First-principles data

rock-salt neodymium monoselenide
functional: DFT (PBE)
volume: 26.7 Å3/atom
observed: volume = 24.25 Å³/atom (diffraction)

La3AlO (Pm-3m)
functional: DFT (PBEsol)
volume: 24.5 Å3/atom

CsNbS3 (Cmc21)
functional: r²SCAN+rVV10
magnetization M: 0.00 μB/atom

FeCo2Ir2 (R3m)
functional: r2SCAN meta-GGA
D_calc: 14.46 g cm⁻³
signed distance to the hull of all other phases (positive above): 127 meV per atom
cohesive energy: 5.64 eV/atom
electronic density of states at the Fermi level N(EF): 0.73 per eV per atom

CsHP2O6 (P1)
functional: r2SCAN meta-GGA
E_f: -2.16 eV/atom

Li3Lu3Te2O12 (P1)
functional: r²SCAN with spin-orbit coupling
r2SCAN spin splitting at the valence band maximum: 24 meV
r2SCAN spin splitting at the conduction band minimum: 0.000 meV
Rashba parameter at the conduction band minimum (r2SCAN): 0.01 eV Å
valley splitting at the valence band maximum (r2SCAN): 24 meV

LiCaYF6 (P3)
functional: r²SCAN, at 300 K with vibrations
r2SCAN volume at 300 K including vibrational effects: 11.72 Å3/atom

Be(CN)2 (P-43m)
functional: DFT (PBE)
D_calc: 1.32 g cm⁻³
signed distance to the hull of all other phases (positive above): 268 meV per atom
cohesive energy: 6.09 eV/atom

NaFeAs2O7 (C2)
functional: r²SCAN+U
D_calc: 4.19 g cm⁻³
signed distance to the hull of all other phases (positive above): -12 meV per atom

NbIrSi (Pnma)
functional: r2SCAN meta-GGA
bulk elastic modulus: 262 GPa

Ti4N5 (I4/m)
functional: r2SCAN meta-GGA
signed distance to the hull of all other phases (positive above): 39 meV per atom

KNbS3 (Cmcm)
functional: HSE06 hybrid DFT
computed band gap: 0.98 eV